According to PBE, K2LiAlSb2 in Ibam has a density of 3.21 g/cm³, an energy above competing phases of -68 meV/atom and a cohesive energy of 2.56 eV/atom.

According to r²SCAN, Fe7RhN in I-4m2 has a largest atomic moment of 3.04 μB, a magnetisation of 2.29 T, a size of the spin polarisation at Fermi level of 14 % and a lead of parallel spins over the best other order of 137 meV per magnetic atom.

According to r²SCAN, MnFe2CoB4 in Pm has a formation energy of -0.3 eV per atom.

At the r2SCAN+U level, Li2NiMn2O5 in Immm shows a largest atomic moment of 3.38 μB, a magnetisation of 0.00 T and a lead of parallel spins over the best other order of -67 meV per magnetic atom.

At the r2SCAN+rVV10 level, Sn2OTe in P2_1/m shows a density of 6.39 g/cm³, an energy above competing phases of 129 meV/atom and a cohesive energy of 3.82 eV/atom.

According to r2SCAN+D4, hexasulfur monoxide in P2_1 has a density of 2.17 g/cm³ and an energy above competing phases of 102 meV/atom.

According to r²SCAN, RaCuMn2O6 in Cm has a density of 5.92 g/cm³, an energy above competing phases of 27 meV/atom and a cohesive energy of 4.90 eV/atom.

According to PBE, KLi3Bi in P-3m1 has a volume of 32 Å³ per atom.

At the r²SCAN level, Ag2HgGeTe4 in I-42m shows a formation energy of -0.1 eV per atom.

According to r2SCAN+U, BeAlVO4 in Cmcm has a largest atomic moment of 1.50 μB, a magnetisation of 0.00 T and a lead of parallel spins over the best other order of -125 meV per magnetic atom.

At the r2SCAN+rVV10 level, MgPdF6 in R-3 shows a shear modulus of 35 GPa and a Young's modulus of 84 GPa.

At the r2SCAN+rVV10 level, KSi2O4Br in C2/m shows a formation energy of -2.7 eV per atom.

According to r²SCAN, Mn2RhZn in I4/mmm has a volume of 14 Å³ per atom.

According to HSE06, BaAu2SnSe4 in I222 has a calculated least direct gap of 1.23 eV.

In experiments on SrH2 (Pnma), the volume is 14.93 Å³/atom (293 K, diffraction). At the HSEsol level, cotunnite-type strontium hydride in Pnma shows a volume of 14 Å³ per atom.

According to r2SCAN+U, CoZrI5Br in C2/m has a net magnetic moment of 0.0 μB per atom.

According to r²SCAN, RhF4 in Fdd2 has a largest atomic moment of 0.51 μB, a magnetisation of 0.19 T and a lead of parallel spins over the best other order of 1.4 meV per magnetic atom.

Measurements on Fe0.75Rh0.25 (alloy) find a saturation moment per atom of 2.39 μB (0 K). According to r²SCAN, Fe3Rh in Fm-3m has a net magnetic moment of 2.4 μB per atom.

According to r²SCAN, Ba3Au in P63/mmc has a density of 4.59 g/cm³ and a cohesive energy of 2.78 eV/atom.

According to r²SCAN, Ca2ZrO4 in Cmc2_1 has a net magnetic moment of 0.0 μB per atom.

At the HSE06 level, MoSi2N4 in P-6m2 shows a volume of 12 Å³ per atom.

At the an optimally tuned hybrid (PBE-based, with a spin-orbit correction) level, Ca2CuO2Cl in R-3m shows a calculated excess of the least direct gap over the band gap, by the optimally tuned hybrid of 0.07 eV.

According to r²SCAN, TaCoC in Pnma has a shear modulus of 124.9 GPa and a Young's modulus of 327 GPa.

According to HSE06, ordered Mg0.5Cd0.5Be2As2 in P-3m1 has a calculated least direct gap of 2.18 eV and a density of 4.81 g/cm³.

According to r2SCAN+rVV10, Cs2MgScCl6 in P-6m2 has a volume of 28 Å³ per atom.

According to r²SCAN, Li2CeN2 in P-3m1 has a density of 5.02 g/cm³, an energy above competing phases of -145 meV/atom and a cohesive energy of 4.46 eV/atom.

According to r²SCAN, L12 LaPd3 has a ratio of the density of states at the Fermi level to its mean on the emptier side of 1.66 and a mean density of states on the emptier side of 0.14 per eV per atom.

At the RPBE against the same mixture level, TiSi2O6 in C2 (compare: mixture) shows an energy in RPBE above the mixture of its competing phases of -5 meV per atom.

At the r²SCAN level, RbPbYF6 in P-6 shows a formation energy of -3.5 eV per atom.

At the r2SCAN+rVV10 level, BiGeTaO6 in Cc shows a formation energy of -2.2 eV per atom.

According to r²SCAN, YGeB in I41md has a net magnetic moment of 0.0 μB per atom.

At the r²SCAN level, TaAuZn in F-43m shows a density of 13.17 g/cm³, an energy above competing phases of 289 meV/atom and a cohesive energy of 4.19 eV/atom.